Computed values

Formula  Space group  System  Method  Remark  Calculated E_g (direct) [eV]  expt.
H3PO4  P21/c  -  r2SCANh  -  7.66  -
Cr2SiO4  Fddd  -  vdW-DF2  -  1.78  -
CsTmZnTe3  Cmcm  -  HSEsol  4f levels left out  2.03  -
NaBrO3  P2_13  -  DFT-LDA  -  4.46  -
WCl4  C2/m  -  HSE06+D3  -  1.27  -
InI  Cmcm  -  HSE06+D3  -  1.45  -
NaAsSe2  Pbca  -  HSE  -  1.82  NaAsSe2 (gamma, monoclinic Pc): band gap 1.87 eV (powder, 300 K, diffuse reflectance)
Cs2CdGe3S8  P2_12_12_1  based on the r²SCAN-rVV10 crystal structure  r2SCANh  -  3.36  band gap 3.38 eV (orthorhombic)